Formula & Space group & Functional & Mean atomic volume [Å^3/atom] & lab value \\
\hline
Bi$_2$Ca$_2$Sr & #164 & r²SCAN+rVV10 & 37.6 & - \\
AuPtSc$_2$Sb$_2$ & #115 & r2SCAN meta-GGA & 22.3 & - \\
OsTe2 & Pa-3 & r²SCAN+rVV10 & 22.0 & volume 21.81 Å³/atom (diffraction) \\
TiAgI$_5$ & #82 & r²SCAN+rVV10 & 37.6 & - \\
CsBrCl4 & P-1 & r2SCAN meta-GGA & 33.4 & - \\
Li6GeSi & P21/m & r²SCAN+rVV10 & 14.8 & - \\
ZnKC$_3$Sb & #164 & r²SCAN+rVV10 & 18.4 & - \\
SrSnS2 & R-3m & r2SCAN meta-GGA & 26.5 & - \\
Nb$_2$PTe$_2$ & #166 & r²SCAN+rVV10 & 22.9 & - \\
K$_2$NbO$_4$H & #8 & r2SCAN meta-GGA & 13.4 & - \\
Li2Mg2AuCd5 & R-3m & r2SCAN meta-GGA & 19.1 & - \\
MoVRbO$_6$ & #1 & HSE06 hybrid DFT & 15.2 & - \\